Cd2SSe (P3m1), P3m1 order with 17% unlike pairs by DFT-PBEsol → crystallographic density D<sub>x</sub> 5.263 g/cm^3, mean NN distance 2.568 Å, unit-cell parameter a 4.217 Å, c-axis length 20.64 Å
rhombohedral graphite (C) (#166), relaxed from R-3m polymorph 2 by PET-OMat-S (machine-learned potential) (remark: doubtful: it includes the strain energy of another functional's geometry) → relative total energy (P63/mmc phase taken as zero) -0.24 meV per atom
KNiPS4 (P42/mnm), +1% biaxial strain in the (001) plane by DFT-r2SCAN → electron band mass 1.11 mₑ
ordered W<sub>0.8</sub>Mo<sub>0.2</sub>N (#8), -1% axial strain in the [100] direction by DFT-PBE → unit-cell parameter a 12.48 Å, b-axis length 2.877 Å, c-axis length 5.797 Å, crystallographic density D<sub>x</sub> 14.50 g/cm^3, mean NN distance 2.169 Å, minimum distance from W to its nearest neighbors 2.142 Å
HgNO<sub>3</sub> (#160) by DFT-r2SCAN (remark: doubtful) → c-axis length 8.685 Å
Bi (P63/mmc) by DFT (LDA) → average DOS within approximately ±0.4 eV of the Fermi level 0.612 states/eV per atom, relative total energy (R-3m phase taken as zero) 111.5 meV per atom, intraband plasma frequency ω<sub>p</sub> (isotropic average) 9.403 eV, ω<sub>p</sub> (basal plane) 9.537 eV, ħω_p,c 9.131 eV, directionally averaged resistivity–mean free path product 7.473 10⁻¹⁶ Ω m²
CdCuSn<sub>2</sub>O<sub>6</sub> (#146) by MACE-MPA-0 (machine-learned potential) → V/N 12.6 Å³ per atom
Ag<sub>5</sub>CuSn<sub>2</sub> (#6), +2% axial strain in the [010] direction by DFT-r2SCAN → unit-cell parameter a 7.838 Å, b-axis length 4.777 Å, c-axis length 7.852 Å, crystallographic density D<sub>x</sub> 9.593 g/cm^3, mean NN distance 2.870 Å, average transverse strain -0.761 %
ZnCdCuO<sub>3</sub> (#99) by DFT-HSE06 (remark: doubtful: a missing or small moment may come from starting with too little spin, or none) → computed band gap 0.00 eV
tetragonal HfO<sub>2</sub> by DFT (LDA) → V/N 10.6 Å³ per atom; vs experiment: HfO2 (P21/c): volume 11.53 Å³/atom (diffraction)
SnSi5 (P-3m1) by DFT-PBEsol → V/N 22.1 Å³ per atom
Cu<sub>2</sub>AuBi (#216) by SCAN → average DOS within approximately ±0.2 eV of the Fermi level 0.464 states/eV per atom, average Fermi velocity 6.409 10⁵ m/s
YGa<sub>3</sub>N<sub>4</sub> (#6), in the unit cell of InGa<sub>3</sub>N<sub>4</sub> by GW (G0W0 from PBE) → computed band gap 2.25 eV
ordered PbS<sub>0.375</sub>Se<sub>0.625</sub> (#6), (001)-plane biaxial strain: +0.8% by DFT-HSE06 → computed band gap 0.89 eV
rock-salt MgTe, -1% axial strain in the [111] direction by PBEsol+D3(BJ) → computed band gap 0.36 eV; vs experiment: unstrained MgTe (phase not stated): band gap 3.6 eV
NbW2C2N (P3m1), +1% biaxial strain in the (0001) plane by WC → computed band gap 0.00 eV
In<sub>3</sub>PAsBi (#6), (001)-plane biaxial strain: -0.8% by DFT-PBE → maximum first-shell bond length around bismuth 2.915 Å, relative change in the (001) interplanar spacing 0.473 %
PbCd2F6 (I4/mmm) by DFT-PBE → V/N 14.9 Å³ per atom
InGa2P2As (P3m1), at 2 GPa by PET-MAD-S 1.6 (machine-learned potential) → V/N 22.2 Å³ per atom
ordered Sn<sub>0.25</sub>Si<sub>0.25</sub>Ge<sub>0.5</sub> (#115), -3% axial strain in the [100] direction by DFT-PBE → V/N 25.4 Å³ per atom
theta-Al2O3 (C2/m), +1.5% biaxial strain in the (001) plane by DFT-PBE → unit-cell parameter a 12.11 Å, b-axis length 2.985 Å, c-axis length 5.636 Å, crystallographic density D<sub>x</sub> 3.429 g/cm^3, mean NN distance 1.809 Å, minimum distance from O to its nearest neighbors 1.772 Å; vs experiment: Al2O3 (C2/m): a = 11.854, b = 2.904, c = 5.622 Å (neutron powder diffraction, on the paper's own axes); unstrained Al2O3 (θ, C2/m): density 3.69 g/cm³
Cu<sub>2</sub>CdSnO<sub>4</sub> (#12), (001)-plane biaxial strain: -1.5% by DFT-PBE → V/N 14.2 Å³ per atom
Ni<sub>2</sub>In<sub>3</sub> (#164) by SCAN → V/N 17.3 Å³ per atom; vs experiment: volume 17.65 Å³/atom (diffraction)
Ba2SnPbO6 (P4/mmm), at 5 GPa by HSEsol (remark: doubtful: the step to a band edge, which was taken from another method's bands, may not hold here) → computed lowest direct bandgap 1.559 eV
OsTeSe (#31) by WC → V/N 20.5 Å³ per atom
LiNiIn<sub>4</sub> (#140) by DFT-PBE → unit-cell parameter a 6.440 Å, c-axis length 11.96 Å
ordered W<sub>0.5</sub>Mo<sub>0.5</sub> (#65), +0.8% axial strain in the [001] direction by DFT-PBE → maximum first-shell bond length around molybdenum 2.759 Å, average transverse strain -0.245 %
Mg<sub>3</sub>PAs (#25) by DFT-r2SCAN → arithmetic mean of the Voigt and Reuss shear moduli 34.06 GPa, E<sub>VRH</sub> 84.32 GPa
Sr2AsF (P4/mmm), -3% biaxial strain in the (001) plane by DFT (LDA) → strain energy E<sub>s</sub> 24.24 meV per atom, ⟨σ<sub>∥</sub>⟩ (tension positive) -5.587 GPa
spinel Sn<sub>3</sub>N<sub>4</sub> by DFT-PBEsol → V/N 13.2 Å³ per atom
forsterite (Mg<sub>2</sub>SiO<sub>4</sub>), at 7.5 GPa by DFT-r2SCAN → unit-cell parameter a 9.943 Å, b-axis length 5.859 Å, c-axis length 4.694 Å, crystallographic density D<sub>x</sub> 3.417 g/cm^3, mean NN distance 1.738 Å, minimum pair distance r<sub>min</sub> around Mg sites 2.001 Å; vs experiment: Mg2SiO4 (forsterite, Pnma) at ambient pressure: density 3.2 g/cm³; Mg2SiO4 (olivine, Pnma): a = 4.756, b = 10.198, c = 5.983 Å (single crystal, 300 K, single-crystal X-ray diffraction, on the paper's own axes)
sulvanite-type Cu<sub>3</sub>TaSe<sub>4</sub> by DFT-HSE06 → computed band gap 2.54 eV; vs experiment: band gap 2.35 eV